Simulation summary

Formula  Space group  System  Method  Remark  Result  experiment
TaHfTeSSe2  C2/m  (010) plane strained biaxially by -0.8%  rev-vdW-DF2  -  computed band gap 0.0 eV  -
B8AsP3Sb4  C2  -  PBE0-1/3  -  computed smallest direct gap 2.703 eV  -
YAg  Cmcm  -  HSE12s  -  volume 25 Å³/atom  YAg (Pm-3m): volume = 23.70 Å³/atom (diffraction)
VHfSe4  P2_1/m  spin-unpolarized  rev-vdW-DF2  -  density of states within about 0.4 eV of the Fermi level 0.573 states/eV per atom; energy relative to the ferromagnetic start 56.40 meV per V atom  -
TiMo3S4Se4  P3m1  -  GFN1-xTB (tight binding)  doubtful: it relaxed to a cell whose proportions differ from the given one's by over 8%  volume 19 Å³/atom  -
Au2KP  I-42d  -  vdW-DF-C09  -  hole mass (harmonic mean over directions) 0.292 m_e  -
CoRuZr2  R-3m  -  DFT (r2SCAN)  not the ground state  density of states within about 0.4 eV of the Fermi level 0.579 states/eV per atom; largest spin moment on one atom 1.542 μB  -
GaFe4Sc  F-43m  ferromagnetic alignment  DFT-PBEsol  -  lattice constant a 6.712 Å; density 7.425 g/cm³; mean distance to the nearest neighbour 2.498 Å  -
AlSc4YN6  P2/m  -  PET-MAD-S 1.6 (machine-learned potential)  without LO-TO splitting  top optical phonon 701 cm-1  -
ZnCdMg4S6  P2/m  -  DFT-PBEsol  -  bulk modulus 82 GPa  -
CrV2MoN4  P-3m1  -  SCAN+rVV10  -  volume 9 Å³/atom  -
Xe  Im-3m  at 1 GPa  GW (G0W0@HSE06)  -  onset of strong absorption (10 per μm) 10.04 eV; reflectance at 589 nm 4.476 %; refractive index at 589 nm 1.537; extinction coefficient at 589 nm 0.000; refractive index at 193 nm 1.656; extinction coefficient at 193 nm 0.000  Xe (solid, Fm-3m) at ambient pressure: refractive index = 1.49 (40 K)